hybrid DFT (HSE06) run on rhombohedral NiO3Ti [R3, #146] finished: net magnetic moment μ = 0.4 Bohr magnetons per atom [measured: NiO3Ti (R-3): saturation moment per atom = 0.446 μB (in a saturating field, 1.5 K, pulsed-field magnetisation)]
SOGGA11 run on UMo6S8 [R-3], +1% biaxial strain in the (10-10) plane finished: net magnetic moment μ = 0.1 Bohr magnetons per atom
DFT (r2SCAN) run on tetragonal CoMn2Ni2Pd [P4/mmm, #123], at 4 GPa finished: net magnetic moment μ = 1.9 Bohr magnetons per atom
DFT (r2SCAN) run on Fe3Mn2Ni5 [P3m1] finished: net magnetic moment μ = 1.8 Bohr magnetons per atom
PBEsol+SOC run on Co4CuSn5 [P4/mmm] finished: net magnetic moment μ = 0.2 Bohr magnetons per atom
hybrid DFT (HSE06) run on orthorhombic Al2CoMnPt2Ti2 [C222, #21], P-4m2 ordering finished: net magnetic moment μ = 0.2 Bohr magnetons per atom
hybrid DFT (HSE06) run on L21 MnRu2Sb finished: net magnetic moment μ = 1.1 Bohr magnetons per atom
DFT (PBEsol) run on monoclinic O7Si2Ti2 [C2/m, #12], +0.75% strain applied along the [010] axis finished: net magnetic moment μ = 0.2 Bohr magnetons per atom
vdW-DF2 run on orthorhombic FeMgPd6 [Fmm2, #42] finished: net magnetic moment μ = 0.5 Bohr magnetons per atom
DFT (r2SCAN) run on FePd2Pt5 [I4/mmm], at 1.5 GPa finished: net magnetic moment μ = 0.7 Bohr magnetons per atom
DFT (r2SCAN) run on Cd4MnS4Se [I-4], spins alternating (101) planes finished: net magnetic moment μ = 0.0 Bohr magnetons per atom
hybrid DFT (HSE06) run on trigonal F6Mn2Pb [P-31m, #162], FM state finished: net magnetic moment μ = 1.1 Bohr magnetons per atom
PBEsol+SOC run on orthorhombic RhC4N2H4Br2 [Cmmm, #65] finished: net magnetic moment μ = 0.1 Bohr magnetons per atom
DFT (r2SCAN) run on trigonal Ba3Fe2RuS9 [P-3m1, #164] finished: net magnetic moment μ = 0.8 Bohr magnetons per atom
DFT (r2SCAN) run on Fe2Ni3Ge [P-3m1], at 4.5 GPa finished: net magnetic moment μ = 1.1 Bohr magnetons per atom
DFT (r2SCAN) run on B2 MnNi [Pm-3m, #221], +2% uniaxial deformation along [001], cell otherwise fixed finished: net magnetic moment μ = 2.4 Bohr magnetons per atom
DFT-LDA run on CoRh [P4/nmm] finished: net magnetic moment μ = 0.7 Bohr magnetons per atom
DFT-LDA run on cubic B12Np [Fm-3m, #225] finished: net magnetic moment μ = 0.2 Bohr magnetons per atom
HISS run on Sc2Co4SnGe [P4/nmm] finished: net magnetic moment μ = 0.8 Bohr magnetons per atom
MS-B86bl run on orthorhombic Mg2N4PTi [Fmm2, #42] finished: net magnetic moment μ = 0.0 Bohr magnetons per atom
rev-vdW-DF2 run on orthorhombic CuO3Si [Pmma, #51], ε_biax = -1.6% in the (001) plane (remark: not the ground state) finished: net magnetic moment μ = 0.2 Bohr magnetons per atom
DFT (PBEsol) run on tetragonal Au2CoNi2 [I4mm, #107] finished: net magnetic moment μ = 0.5 Bohr magnetons per atom
r2SCAN0 run on rhombohedral CuF6Gd [R-3m, #166], using the LaCuF6 cell parameters finished: net magnetic moment μ = 1.1 Bohr magnetons per atom
PBEsol+SOC run on trigonal S5SnTeV2 [P3m1, #156] finished: net magnetic moment μ = 0.2 Bohr magnetons per atom